Computed values

[r2SCANh] Y4TiN5 (space group I4): ρ_calc = 5.78 g/cm3, decomposition energy ΔE_d (compound minus competing phases) = 97 meV per atom
[r2SCAN meta-GGA] Au₂Gd (space group I4/mmm): G = 34 GPa, E = 91 GPa
[r2SCAN meta-GGA] GaSiO3 (space group C2/c): calculated direct band gap = 3.53 eV
[r2SCAN+rVV10] YPSe₄ (space group P1̄), (001) face: ionization energy = 6.17 eV
[HSE06, as a correction to r2SCAN+rVV10] PtGeSe (space group Pca2₁), (100) face, atoms: as cut: ionization potential from the HSE06 hybrid functional = 5.75 eV, electron affinity χ calculated with HSE06 = 4.66 eV
[r2SCAN meta-GGA] Al₄RhSm₂Ge₂ (space group I4/mmm) (remark: 4f moments left out): total magnetic moment per atom = 0.00 μB per atom
[r2SCAN meta-GGA] AlSi₃₁C₃₂ (space group P4̄3m), without spin polarization: average volume per atom = 10.4 Å^3/atom
[r2SCAN with spin-orbit coupling] Ag₃SbS₄ (space group Pmn2₁): CB-edge spin splitting Δ_c from r2SCAN = 0.000 meV, CBM k-linear spin-splitting strength (r2SCAN+SOC) = 0.07 eV Å, Rashba-like share of the spin pattern at the bottom of the conduction band (r2SCAN meta-GGA) = 82 %, proportion of conduction band edge spin polarization along one axis, r2SCAN meta-GGA = 89 %, overall uniaxial spin fraction at the conduction band minimum in r²SCAN = 89 %, valley splitting at the valence band maximum (r2SCAN) = 0.000 meV
[GW (G₀W₀@r2SCAN)] AlZnSbTe (space group R3m), start: r²SCAN: calculated band gap = 2.22 eV
[an optimally tuned hybrid with spin-orbit coupling] wurtzstannite ZnCu₂GeS₄: calculated band gap = 2.02 eV [measured: band gap 2.07 eV (10 K, polarized absorption)]
[HSE06 hybrid DFT] SiTe₃ (space group P2₁/c): calculated band gap = 1.64 eV
[r2SCAN meta-GGA] W₂ZrO₈ (space group C2/c): separation between the STH level and the top of the valence band = 2.04 eV, hole self-trapping energy = 0.66 eV